Simulation summary

When orthorhombic CuZr in Cmcm, orthorhombic (+1% uniaxial strain along [001]) is calculated with DFT (PBEsol), the maximum distance from Zr to its first-shell neighbors is 3.308 Å and the average strain perpendicular to the loading direction is -0.333 %. We ran PET-OMat-S (machine-learned potential) on Al2PAs in R3m and found that its cell volume per atom is 22 Å^3/atom. When monoclinic YTaO₄ in C2/m, monoclinic is calculated with DFT (PBE), the length of lattice vector a is 13.58 Å, the b-axis lattice constant is 3.995 Å, the c lattice constant is 7.171 Å, the crystal density is 5.947 g/cm³, the average nearest-neighbor distance is 1.984 Å and the β (conventional cell) is 106.6 °. Measurements on YTaO4 (phase not stated) find a density of 7.5 g/cm³ (Nb-activated phosphor). When BiSb3Se3Te3 in R3m (+0.8% uniaxial strain along [100]) is calculated with PBE+D3, the computed band gap is 0.2 eV. We ran WC on monoclinic Fe₇Co₅Ni₂ in P2/m, monoclinic (+2% biaxial strain in the (001) plane) and found that its magnetic moment per atom is 2.1 μB/atom. We ran revTPSS on trigonal Sc₂Ge₂Te₅ in P3̄m1, trigonal (remark: doubtful: it includes the strain energy of another functional's geometry) and found that its formation energy is -0.7 eV per atom. When K2NiO2 in I4/mmm is calculated with DFT (PBEsol), the length of lattice vector a is 3.918 Å, the c lattice constant is 12.63 Å, the crystal density is 2.892 g/cm³ and the average nearest-neighbor distance is 2.093 Å. When it is measured, a = 3.953, c = 12.853 Å. We ran DFT (PBEsol) on tetragonal Cd₅S₂Se₂Te in I4̄m2, tetragonal and found that its cell volume per atom is 28 Å^3/atom. We ran HSE06@PBE on monoclinic Ge₄SSe₃ in Pm, monoclinic and found that its computed band gap is 1.3 eV. Experimentally, GeS0.25Se0.75 (alloy, Pnma) has a band gap of 1.27 eV (nanostructure, diffuse reflectance). We ran DFT (PBE) on ScAlN2 in P-6m2 and found that its cell volume per atom is 12 Å^3/atom. When tetragonal SnI₂ in P4₂/mnm, tetragonal is calculated with DFT (PBE), the cell volume per atom is 46 Å^3/atom. When tetragonal WMoCuAl₅ in P4/mmm, tetragonal is calculated with DFT (PBE), the DOS near E_F (about ±0.2 eV) is 0.117 states/eV per atom.